DFT results

Formula  Symmetry  Method  Calculated band gap [eV]  measured
ScGa2PO7  Cm, No. 8  GW (G0W0@PBE)  6.45  -
La2AlGaO6  C2/m, No. 12  PBE0  6.18  -
gamma-GaSe  R3m  HSE06@PBE  1.70  band gap 2.0 eV
W2Cr2P3N  P3m1  PBE  0.00  -